{"compound": "ordered Sc2As0.5Sb0.5Bi", "space_group": "P2/m, no. 10", "system": "neutral bismuth vacancy (VBi) (site 2 of 2), relative to the pure elements, supercell of 32 atoms", "method": "DFT-r2SCAN", "E_f [eV]": 2.64}
{"compound": "Li3BaNb4O12", "space_group": "Im-3", "method": "HSE12s", "density of electronic states g(E) within roughly 0.4 eV on either side of the Fermi level [states/eV per atom]": 0.130}
{"compound": "MoZr3Si2", "space_group": "Pmc21, no. 26", "system": "chromium on the molybdenum site (CrMo), 1 in every 4 substituted", "method": "DFT-r2SCAN", "remark": "doubtful: it includes the strain energy of another functional's geometry", "ΔE_sub [eV]": 0.97}
{"compound": "WRb3O3F3", "space_group": "R3, no. 146", "system": "phosphorus on the oxygen site (PO), 1 in every 9 substituted", "method": "DFT-PBEsol", "lattice parameter a [Å]": 6.559, "c [Å]": 16.15, "average distance from the dopant site to its nearest neighbor [Å]": 2.349, "relative variation of the volume per atom [%]": 4.500}
{"compound": "Zn3BN3", "space_group": "P4/mmm, no. 123", "method": "DFT-PBEsol", "volume [Å³/atom]": 10.3}
{"compound": "Au5Hf (100) surface", "space_group": "C2/m, no. 12", "system": "8.8-Å-thick slab", "method": "DFT-HSE06", "work function [eV]": 4.86}
{"compound": "GaNi3Pt4 (100) surface", "space_group": "I4/mmm, no. 139", "system": "7.7-Å-thick slab", "method": "HSE12s", "remark": "doubtful: the cells may be in different spin or electronic states, so their differences needn't come from the stated change", "work function [eV]": 4.70}
{"compound": "ordered Mg0.25Zn0.5Hg0.25S0.25Te0.75", "space_group": "Amm2, no. 38", "method": "DFT-PBEsol", "transverse acoustic velocity v_T in polycrystalline form [km s⁻¹]": 1.746, "Debye temperature from elastic wave velocities [K]": 191.2}
{"compound": "Ti4N2PSb", "space_group": "P-6m2, no. 187", "system": "selenium on the phosphorus site (SeP), 1 in every 4 substituted", "method": "DFT-r2SCAN", "ΔE_sub [eV]": -0.06}
{"compound": "ordered In0.5Ga0.5S0.375Se0.625", "space_group": "P3m1, no. 156", "system": "neutral indium vacancy (VIn) (site 4 of 4), relative to the pure elements, supercell of 48 atoms", "method": "mBEEF", "remark": "doubtful: it includes the strain energy of another functional's geometry", "E_f [eV]": 3.01}
{"compound": "Ru2MoSi", "space_group": "P4/mmm, no. 123", "method": "r2SCAN+SOC", "density of electronic states g(E) within roughly 0.2 eV on either side of the Fermi level [states/eV per atom]": 0.533, "⟨v_F⟩ [10⁵ m/s]": 5.568}
{"compound": "HfSTe", "space_group": "P21/m, no. 11", "system": "2D sheet, 1L", "method": "r2SCAN+D3(BJ)", "energy of cleavage [J/m^2]": 0.28}
{"compound": "CuLi4NCl2 (100) surface", "space_group": "Immm, no. 71", "system": "9.0-Å-thick slab", "method": "DFT-r2SCAN", "surface energy γ [J/m^2]": 0.96}
{"compound": "AlCoTa4", "space_group": "P4/mcc, no. 124", "method": "mBEEF", "density of electronic states g(E) within roughly 0.4 eV on either side of the Fermi level [states/eV per atom]": 0.848}
{"compound": "Ga2Si2O7", "space_group": "C2/m", "system": "(110) surface, 9.7 Å film", "method": "r2SCAN+D4", "surface energy γ [J/m^2]": 0.79}
{"compound": "L12 Pt3Cr (111) surface", "space_group": "Pm-3m, no. 221", "system": "4.5-Å-thick slab", "method": "r2SCAN+SOC", "remark": "doubtful", "net magnetization [μB/atom]": 0.77}
{"compound": "Co2Ni2GeSi3", "space_group": "Pm", "system": "neutral Si vacancy (next to 4 Co, 2 Ni and 2 Si), 32-atom cell, from the pure elements", "method": "DFT-HSE06", "remark": "doubtful: it includes the strain energy of another functional's geometry", "E_f [eV]": 3.61}
{"compound": "HfSc5N6 (010) surface", "space_group": "C2/m, no. 12", "system": "4.7-Å-thick slab", "method": "BEEF-vdW", "remark": "doubtful: it includes the strain energy of another functional's geometry", "surface energy γ [J/m^2]": 2.86}
{"compound": "Ni5SiSe2", "system": "2D sheet", "method": "DFT-PBEsol", "computed gap between the highest occupied and lowest unoccupied levels [eV]": 0.000}
{"compound": "Pt6VZr", "space_group": "P4/mmm, no. 123", "system": "neutral vanadium vacancy (Vac_V), relative to the pure elements, supercell of 32 atoms", "method": "DFT-r2SCAN", "E_f [eV]": 2.02}
{"compound": "barium dioxide", "space_group": "Pnma, no. 62", "method": "DFT-r2SCAN", "volume [Å³/atom]": 20.3, "experimental value": "BaO2 (I4/mmm): volume 16.52 Å³/atom (diffraction)"}
{"compound": "Ga2CuPtCa", "space_group": "I-4m2, no. 119", "method": "DFT-PBEsol", "ΔH_f [eV per atom]": -0.56}
{"compound": "TaS2H", "space_group": "R3m, no. 160", "system": "2D sheet, 1L", "method": "HSE12", "CBM depth below vacuum [eV]": 3.73}
{"compound": "Ni2CaO5", "space_group": "Cmcm, no. 63", "method": "r2SCAN+rVV10", "remark": "not the ground state", "ΔH_f [eV per atom]": -1.31}
{"compound": "IrSiTe", "space_group": "P21/c", "system": "(010) surface, 9.4 Å film", "method": "DFT-r2SCAN", "VBM depth below vacuum [eV]": 5.03}
{"compound": "Ir2Y5", "space_group": "P-1, no. 2", "system": "palladium on the iridium site (PdIr), 1 in every 8 substituted", "method": "DFT-HSE06", "ΔE_sub [eV]": 0.34}
{"compound": "Sc4Zn3Si", "space_group": "R-3m", "system": "(10-10) surface, 5.4 Å film", "method": "DFT-HSE06", "density of electronic states g(E) within roughly 0.2 eV on either side of the Fermi level [states/eV per atom]": 0.644}
{"compound": "Ti2TaSi6", "space_group": "C222", "system": "V substituting for Ta, 1 in 4", "method": "DFT-r2SCAN", "ΔE_sub [eV]": 0.21}
{"compound": "ScAuAgGa", "space_group": "F-43m", "system": "(110) surface, 6.9 Å film", "method": "TM", "remark": "doubtful: it includes the strain energy of another functional's geometry", "surface energy γ [J/m^2]": 1.38}
{"compound": "Mg2RuPt9", "space_group": "P4/mmm", "system": "neutral Pt vacancy (site 3 of 4), 24-atom cell, from the pure elements", "method": "rev-vdW-DF2", "remark": "doubtful: it includes the strain energy of another functional's geometry", "E_f [eV]": 1.69}
{"compound": "ordered Ge0.75Si0.25O2", "space_group": "P2/m, no. 10", "method": "DFT-r2SCAN", "static dielectric constant κ": 12.3}
{"compound": "AgMg2Ca3", "space_group": "P4/mmm, no. 123", "method": "DFT-r2SCAN", "ΔH_f [eV per atom]": -0.14}